crystal; symmetry; case; theory; remark; volume per atom [Å³/atom]; measured
Pd4DyLi; F-43m; -2.25% (001) biaxial strain; PET-OMat-S (machine-learned potential); -; 18; -
NbMoN2; P-3m1; -; DFT-PBEsol; -; 10; -
Co3Ru3Nb2; P-4m2; under uniaxial strain of +1% in the [100] direction; DFT-r2SCAN; -; 13; -
MoTa4C5; R-3m; -; DFT-PBEsol; -; 11; -
ScMg2PO2; I4/mmm; pressurized to 8 GPa; DFT-r2SCAN; -; 13; -
VTiHfN3; P3m1; +1.6% (10-10) biaxial strain; DFT-PBE; -; 10; -
AlGaMnCr3; P4mm; -; DFT-PBEsol; -; 12; -
AgW6; Fmmm; -1.6% (100) biaxial strain; GFN1-xTB (tight binding); -; 17; -
Sn4Ru6LaLu; P6/mmm; pressurized to 3 GPa; DFT-r2SCAN; doubtful; 19; -
simple cubic Sn; -; pressurized to 4 GPa; optB86b-vdW; -; 27; Sn (I41/amd) at ambient pressure: volume 27.06 Å³/atom (298 K, diffraction)
cubic WNaO3; -; -; MACE-MPA-0 (machine-learned potential); -; 13; volume 11.41 Å³/atom (diffraction)
VTa5C4; P-3m1; -; PET-OMat-S (machine-learned potential); -; 13; -